Computed values

V4O7F6 [R3] by r2SCAN+U -> computed band-gap energy 3.05 eV
ScMn2SbO6 [P2_1/c] by r2SCAN+rVV10 -> computed band-gap energy 2.60 eV
BiPbS2F [P4/nmm] by hybrid DFT (HSE06) -> computed band-gap energy 1.46 eV
Fe3Mn3CaP4 [P-6m2] by DFT-PBE -> computed band-gap energy 0.00 eV
Na2BeF4 [Fddd] by hybrid DFT (HSE06) -> computed band-gap energy 9.06 eV
NaBeSb [P63/mmc] by DD-RSH-CAM with spin-orbit coupling -> computed band-gap energy 1.43 eV
WVNaCl6 [P312] by r2SCAN+U -> computed band-gap energy 3.18 eV
K2TlBi [Fm-3m] by hybrid DFT (HSE06) -> computed band-gap energy 0.75 eV
Sc3Ni2CuGa3 [P-62m] by DFT (r2SCAN) -> computed band-gap energy 0.00 eV
Rb2TeO4 [I-4] by hybrid DFT (HSE06) -> computed band-gap energy 4.73 eV
ZrGaSe3 [P3m1] by hybrid DFT (HSE06) -> computed band-gap energy 0.72 eV
Nb4Mg3O13 [P-1], nonmagnetic calculation by DFT (r2SCAN) -> computed band-gap energy 3.25 eV
BeGaReO6 [P21] by r2SCAN+rVV10 -> computed band-gap energy 3.82 eV
Rb5InPb8 [R-3m] by hybrid DFT (HSE06) -> computed band-gap energy 0.33 eV
CrAgLiO4 [Imma] by DFT (r2SCAN) -> computed band-gap energy 1.20 eV
Th3Bi4O11I2 [Cm] by hybrid DFT (HSE06) -> computed band-gap energy 2.23 eV
CoNiCa2O6 [P2_1/c] by DFT (r2SCAN) -> computed band-gap energy 0.06 eV
Cs3LiAu4 [Pmmn] by hybrid DFT (HSE06) -> computed band-gap energy 1.07 eV
Ir2BaSe4 [P2_1/m] by hybrid DFT (HSE06) -> computed band-gap energy 1.87 eV
Ca5Mn3Tc8O24 [R3] by hybrid DFT (HSE06) -> computed band-gap energy 2.56 eV
MnFe(BO3)(CO3) [P2/c] by DFT (r2SCAN) -> computed band-gap energy 0.41 eV
LaSbTe [Pnma] by rev-vdW-DF2 -> computed band-gap energy 0.00 eV
SrSi2O2N2 [Cmc2_1] by hybrid DFT (HSE06) -> computed band-gap energy 5.36 eV [expt.: SrSi2O2N2 (P1): band gap = 5.88 eV]
TiO2-II [Pbcn] by r2SCANh -> computed band-gap energy 3.94 eV [expt.: TiO2 (Pbcn): band gap = 3.18 eV (powder, nanostructure, valence-loss EELS and UV-VIS diffuse reflectance)]